Calculated properties

compound	space group	system	theory	remark	result	experimental value
1T-niobium ditelluride	-	-	optB88-vdW	-	mean density of states in a window of roughly ±0.2 eV centred on E_F 0.722 states/eV per atom; Fermi-surface average of v_F 3.925 10⁵ m/s	-
BeAg2PbTe3Se	P1	-	SCAN+rVV10	-	mean density of states in a window of roughly ±0.2 eV centred on E_F 0.108 states/eV per atom	-
Sc3CuO6	P-1	-	PBEsol	doubtful	orientationally averaged electronic relative permittivity ε_r,∞ 7.134; isotropically averaged refractive index n(λ → ∞) 2.671	-
CdHfN2	P3m1	-	SevenNet-0 (machine-learned potential)	-	isotropic shear modulus μ (Hill approximation) 48.44 GPa; isotropic Young's modulus in the Voigt–Reuss–Hill (VRH) scheme 130.8 GPa; elastic stiffness coefficient c11 250.9 GPa; elastic stiffness coefficient c12 117.3 GPa; elastic stiffness coefficient c13 85.28 GPa; elastic stiffness coefficient c33 238.8 GPa	-
Ta2TiCo9	P-3m1	(0001) in-plane biaxial strain of +3%, no out-of-plane cell relaxation	PBEsol	-	lowest zone-center optical phonon frequency (negative if imaginary) 94.06 cm-1	-
ilmenite zinc metastannate	-	+3.6% strain along [0001], no Poisson relaxation	HSE06	-	computed smallest valence-to-conduction band gap at the same k-point 3.315 eV; E_strain 9.710 meV atom⁻¹; applied uniaxial stress (σ > 0 for tension) 7.288 GPa	unstrained ZnSnO3 (R-3): band gap 3.7 eV (powder, optical absorption)
Sn3S2Te	P-3m1	-	r2SCAN	-	volume per atom 26.9 A^3/atom	-
Sc6AlGaSi4	C2/m	(001)-plane biaxial strain: +0.8%	PET-OMAD-S (machine-learned potential)	-	E_strain 1.630 meV atom⁻¹; average in-plane stress (tensile positive) 1.771 GPa	-
vanadium ditelluride	P63mc	-	PBEsol	-	mean density of states in a window of roughly ±0.2 eV centred on E_F 0.902 states/eV per atom; degree of spin polarisation around E_F 74.42 %; largest single-site spin moment (m_max) 1.749 Bohr magnetons	-
YPbGe	Pm	-	WC	doubtful	mean density of states in a window of roughly ±0.4 eV centred on E_F 0.455 states/eV per atom	-
Pb5SnTe6	P-3m1	-	r2SCAN	-	volume per atom 34.5 A^3/atom	-
Pb4SSeTe2	P3m1	-	HSE03	doubtful	conduction-band effective mass 0.28 mₑ	-
MgCdHgS3	Cm	-	PBEsol	-	E_f -0.75 eV atom⁻¹	-
PbBr3	C2/m	under +1.12% shear between [100] and [010]	HSE06	-	computed smallest valence-to-conduction band gap at the same k-point 2.907 eV	-
Rb4HCl3	Cmmm	-	LDA	-	volume per atom 31.2 A^3/atom	-
HfTiZnIn	P4mm	(001) in-plane biaxial strain of +2.4%, no out-of-plane cell relaxation	PET-OMAD-S (machine-learned potential)	without LO-TO splitting	ω_max(Γ) 211 cm-1	-
CaReF6	R-3	(11-20)-plane biaxial strain: -1%	HSE06	without LO-TO splitting	ω_max(Γ) 672 cm-1	-
CsK2Br3	Immm	at p = 2 GPa	HSE06	-	computed electronic band gap 5.78 eV	-
BeHg4Te5	I-4	-	r2SCANh	-	computed electronic band gap 0.72 eV	-
Na2LiSbS4	P-42m	-	r2SCAN	doubtful	harmonic average of the effective mass of holes over crystal directions 3.844 mₑ	-
Cd2Zn3S2Te3	R3m	-	r2SCAN	-	lowest zone-center optical phonon frequency (negative if imaginary) 25.12 cm-1; Tr(κ_L)/3 at 300 K 2.677 W m⁻¹ K⁻¹; κ_L perpendicular to c at 300 K 2.970 W m⁻¹ K⁻¹; mean phonon thermal conductivity κ_ph at 300 K, excluding phonon-isotope scattering 2.711 W m⁻¹ K⁻¹	-
Ti2Ta2Mo	P-1	-	MACE-MPA-0 (machine-learned potential)	-	volume per atom 17.2 A^3/atom	-
Nb2MoO8	P1	-	LDA	-	E_f -2.74 eV atom⁻¹	-
Ti3Zn	P63/mmc	-	HSE06	-	E_f -0.03 eV atom⁻¹	-
chalcopyrite zinc tin arsenide	I-42d	(001)-plane biaxial strain: -1%	optPBE-vdW	without LO-TO splitting	ω_max(Γ) 227 cm-1	-
Mg3La2Cu	Pmm2	-	r2SCAN	-	lattice parameter a 3.441 Å; b-axis lattice constant 5.126 Å; c-axis length 8.897 Å; mass density 4.383 g/cm3; average nearest-neighbor distance ⟨d_NN⟩ 3.034 Å; mean separation ⟨d⟩ between copper and its 11 closest neighbors 3.232 Å	-
YFe2P2	I4/mmm	-	PET-OMat-S (machine-learned potential)	-	elastic stiffness coefficient c44 114.2 GPa; Voigt-Reuss-Hill Poisson ratio ν_VRH 0.201; speed of sound (longitudinal, polycrystalline) 6.788 km s⁻¹; polycrystalline transverse sound velocity 4.151 km s⁻¹; θ_D from the mean sound velocity 567.6 K	-
LuMgNO	P4/mmm	-	LDA	-	harmonic average of the effective mass of holes over crystal directions 0.233 mₑ	-
InAlN2	R-3m	at p = 3 GPa	r2SCAN0	-	computed smallest valence-to-conduction band gap at the same k-point 4.824 eV	Al0.5In0.5N (alloy, wurtzite, P63mc): optical gap 2.56 eV (film, sputtered on sapphire, degenerate n-type 10^20-10^21 cm-3, Burstein-Moss shifted)
Al5P2As2Sb	R3m	at 1.5 GPa	PBEsol	without LO-TO splitting	ω_max(Γ) 454 cm-1	-
beta-strontium cyanamide	R-3m	-	PBEsol	-	Tr(κ_L)/3 at 300 K 8.184 W m⁻¹ K⁻¹; κ_L perpendicular to c at 300 K 7.764 W m⁻¹ K⁻¹; c-axis κ_lat at 300 K 9.025 W m⁻¹ K⁻¹; mean phonon thermal conductivity κ_ph at 300 K, excluding phonon-isotope scattering 8.208 W m⁻¹ K⁻¹	-
Zr2TaN3	Immm	-	revTPSS	-	mean density of states in a window of roughly ±0.2 eV centred on E_F 0.357 states/eV per atom	-